Calculated properties

## Cu6Sn (R-3m)
r2SCAN results
density of states N(E) averaged over approximately EF ± 0.2 eV: 0.283 states/eV per atom

## La2CuP2O (C2/m)
r2SCAN results
ΔEf: -1.97 eV/atom

## LuAgOSe (P4/nmm)
LDA results
remark: doubtful
hole effective mass (harmonic mean over directions): 0.331 m_0

## TiZn2Al5 (C2/m), -1% equibiaxial strain in (010)
r2SCAN results
average volume per atom: 15.6 Å3/atom

## Ta4AuC2As (P-6m2), ε_biax = +1.6% in the (0001) plane, all other strains zero
PET-MAD-S 1.6 (machine-learned potential) results
elastic strain energy: 9.696 meV atom⁻¹
average in-plane stress (tensile positive): 6.589 GPa

## BaRuCoO6 (P-31m)
PBEsol results
magnetic moment: 0.20 Bohr magnetons per atom

## AlB2-type chromium diboride
PET-OMat-S (machine-learned potential) results
GH: 161.5 GPa
polycrystalline Young's modulus (Hill): 404.2 GPa
second-order elastic constant C11: 530.2 GPa
second-order elastic constant C12: 151.2 GPa
second-order elastic constant C13: 184.3 GPa
second-order elastic constant C33: 362.0 GPa
observed: shear modulus = 175 GPa (single crystal, 300 K, rectangular parallelepiped resonance), Young's modulus = 540 GPa, C11 = 583.7 GPa (single crystal, 300 K, rectangular parallelepiped resonance), C12 = 117.3 GPa (single crystal, 300 K, rectangular parallelepiped resonance), C13 = 119.7 GPa (single crystal, 300 K, rectangular parallelepiped resonance), C33 = 343.3 GPa (single crystal, 300 K, rectangular parallelepiped resonance)

## PdSe2 (palladium diselenide) (P21/c), -2% equibiaxial strain in (010)
rVV10 results
a-axis lattice constant: 4.169 Å
b-axis length: 5.965 Å
c lattice constant: 5.921 Å
density ρ: 6.623 g/cm^3
average nearest-neighbor distance: 2.467 Å
shortest center-to-vertex distance in the Pd coordination polyhedron: 2.494 Å
observed: unstrained PdSe2 (distorted pyrite-type orthorhombic, Pbca): density = 6.77 g/cm³

## cubic perovskite TlNiF3
MACE-MPA-0 (machine-learned potential) results
remark: not the ground state
GH: 32.92 GPa
polycrystalline Young's modulus (Hill): 85.71 GPa
second-order elastic constant C11: 111.2 GPa
second-order elastic constant C12: 52.36 GPa
second-order elastic constant C44: 35.48 GPa
Hill-averaged Poisson ratio: 0.301

## In2Si2O7 (indium disilicate) (P21/m)
r2SCAN results
shortest center-to-vertex distance in the In coordination polyhedron: 2.126 Å
longest In–X distance (X = first-shell neighbor): 2.522 Å

## TaTi2 (Cmmm)
r2SCAN results
ΔEf: 0.13 eV/atom

## SnS2 (tin disulfide) (R-3m), under 3 GPa
r2SCAN results
hole effective mass (harmonic mean over directions): 0.636 m_0

## YIn3Ge4O14 (R-3m)
LAK results
CBM effective mass: 0.27 m_0

## TaW5Nb (Fmm2)
r2SCAN results
ΔEf: -0.06 eV/atom

## V5Si (Cmmm), under 5 GPa
r2SCAN results
average volume per atom: 12.7 Å3/atom

## Fe10Ga5Sn (Immm)
PET-OMat-S (machine-learned potential) results
ΔEf: -0.03 eV/atom